According to HSE, tetragonal Ti4Zn3Hg [I4/mmm, #139] has a net moment of 0.49 μB/atom.
According to r2SCAN+rVV10, tetragonal NiPtAl2 [I-4m2, #119] (cell parameters taken from NiCuAl2) has a net moment of 0.00 μB/atom.
According to LDA, 1T-VSe2 [P-3m1] has a net moment of 0.14 μB/atom.
At the GGA-PBEsol level, tetragonal AgMn2InTe4 [I-42m, #121] (biaxially strained by +1.5% in the (001) plane, cell otherwise fixed) shows a net moment of 0.00 μB/atom.
According to PBEsol+U, cubic BaSrCrTaO6 [F-43m, #216] (P = 4 GPa) (remark: not the ground state) has a net moment of 0.30 μB/atom.
At the r²SCAN level, L12 Fe3Ga [Pm-3m, #221] (shear strain of +3% between the [001] and [110] directions) shows a net moment of 1.81 μB/atom.
At the HSE level, CsNaMoCl6 [P312] (-1.2% biaxial strain in the (0001) plane) shows a net moment of 0.22 μB/atom.
At the GGA-PBEsol level, orthorhombic Mn2Al2SiGe [Imma, #74] shows a net moment of 0.53 μB/atom.
At the r2SCAN+rVV10 level, cubic MnAu2Ga [Fm-3m, #225] (-1.2% uniaxial strain parallel to [110]) shows a net moment of 1.03 μB/atom.
According to rVV10, hexagonal VS2 [P63mc, #186] has a net moment of 0.18 μB/atom.
According to r²SCAN, tetragonal VTl2F4 [I4/mmm, #139] (biaxially strained by +2.4% in the (001) plane, cell otherwise fixed) has a net moment of 0.43 μB/atom.
At the PBEsol+SOC level, Co5Al4Ge [P4/mmm] shows a net moment of 0.12 μB/atom.
According to SCAN+rVV10, orthorhombic VClBr3 [Pmn21, #31] (P = 4 GPa) has a net moment of 0.20 μB/atom.
At the GAM level, hexagonal NbFeIr6 [P-6m2, #187] (remark: not the ground state) shows a net moment of 0.44 μB/atom.
According to GGA-PBEsol, tetragonal Fe3Zn [P4/mmm, #123] (remark: doubtful: it relaxed to a cell whose proportions differ from the given one's by over 8%) has a net moment of 0.64 μB/atom.
At the GGA-PBEsol level, ScZrCoZn [P4mm] shows a net moment of 0.11 μB/atom.
At the GGA-PBEsol level, tetragonal W2IrCo [I4/mmm, #139] (cell parameters taken from W2IrRh) shows a net moment of 0.00 μB/atom.
When unstrained Mn2CoAl (F-43m) is measured, the saturation moment per atom is 0.515 μB (polycrystal, 5 K, SQUID VSM magnetisation). At the HSE level, Mn2CoAl [F-43m] (+1.5% biaxial strain in the (110) plane) (remark: doubtful: the run may have ended in a false, metastable or unconverged electronic or spin state) shows a net moment of 2.05 μB/atom.
According to r2SCAN+rVV10, rhombohedral GeMoTe3 [R-3, #148] has a net moment of 0.59 μB/atom.
According to r2SCAN-L, orthorhombic CaMg2VO4 [Cmmm, #65] (remark: not the ground state) has a net moment of 0.38 μB/atom.
At the TASK level, trigonal CoNi3Pt2 [P3m1, #156] shows a net moment of 0.80 μB/atom.
According to LDA, cubic Pt6AuMn [Fm-3m, #225] (remark: not the ground state) has a net moment of 0.58 μB/atom.
According to HSE, tetragonal TiTe2 [I4/mmm, #139] has a net moment of 0.44 μB/atom.
According to LDA, monoclinic CrRh2Pt [C2/m, #12] has a net moment of 0.41 μB/atom.